Computed values

formula; symmetry; system; functional; remark; result; lab value
Ca4Cu; P-1; -; DFT-HSE06; -; D(E) averaged from about 0.4 eV below to about 0.4 eV above EF 0.728 states/eV per atom; -
Cu2CoCrO4; C2/m; N substituting for O (next to 3 Co and 1 Cu), 1 in 16; PBEsol+DMFT; -; "largest long-lived d-shell local moment in the paramagnetic state 2.870 μ_B; maximum instantaneous local moment of a d shell 3.027 μ_B"; -
AuNi3YB; P-31m, no. 162; -; DFT-r2SCAN; -; "length of lattice vector a 5.120 Å; lattice parameter c 7.125 Å"; -
Y8Sb3PTe4; R-3m, no. 166; -; DFT (LDA); -; D(E) averaged from about 0.4 eV below to about 0.4 eV above EF 0.407 states/eV per atom; -
ZrTl2Cl4Br2; C2/m, no. 12; sulfur dopant on a bromine site (SBr), 1-in-8 replacement; r2SCAN+rVV10; -; "computed maximum bandgap in the neighbourhood of the Fermi energy 2.235 eV; computed HOMO-LUMO gap 0.663 eV"; -
zinc blende magnesium monosulfide; -; -; WC; -; B0 58 GPa; MgS (Fm-3m): bulk modulus = 78.9 GPa (powder, high-pressure equation of state)
Sc3Zr; -; (0001) film, about 8 Å thick, with Y for the outermost Sc; DFT-PBEsol; -; "mean nearest-neighbour distance 3.145 Å; vertical distance between the top and bottom atoms 5.396 Å; substituent–host nearest-neighbor distance in the film 3.269 Å"; -
CaAlTaO5; C2/c; Ge substituting for Al, 1 in 4; DFT-PBEsol; doubtful: the cells may be in different spin or electronic states, so their differences needn't come from the stated change; "total magnetization of the cell 0.461 μ_B; largest local spin magnetic moment μ_spin 0.086 μ_B"; -
LuLa3O6; Cm, no. 8; -; DFT-r2SCAN; doubtful: the cell and its end members may not have kept one structure; enthalpy of mixing ΔH_mix from the P-3m1 end members Lu2O3 and La2O3 33.22 meV atom⁻¹; -
InClBr2; P1, no. 1; -; r2SCAN+D4; -; "computed maximum bandgap in the neighbourhood of the Fermi energy 3.274 eV; computed HOMO-LUMO gap 3.274 eV"; -
ZrMgSb2; P-3m1, no. 164; -; r2SCAN+SOC; doubtful: it includes the strain energy of another functional's geometry; formation energy -0.64 eV per atom; -
BiTeO3I; P2_1/c, no. 14; tin dopant on a bismuth site (SnBi), 1-in-4 replacement; rVV10; -; "computed maximum bandgap in the neighbourhood of the Fermi energy 1.272 eV; computed HOMO-LUMO gap 0.000 eV"; -
ordered Sn0.6Ge0.4Se2; P-3m1, no. 164; neutral selenium monovacancy (VSe) (site 1 of 5), 45-atom supercell, elemental reference states; rVV10; -; E_f 1.15 eV; -
TlInF3; I4/mmm; (100) surface, 8.6 Å film; HISS; -; electron affinity (EA) 2.56 eV; -
HgCd4SeTe4; P1, no. 1; -; PET-MAD-S 1.6 (machine-learned potential); -; "transverse elastic wave velocity in the polycrystal 1.458 km s⁻¹; Debye temperature (elastic) 150.7 K"; -
BaSrZr2O6; I-42m; (100) surface, 11.6 Å film; DFT-PBEsol; -; "mean nearest-neighbour distance 2.138 Å; film thickness (nucleus to nucleus) 10.68 Å; minimum nearest-neighbour distance 1.927 Å"; -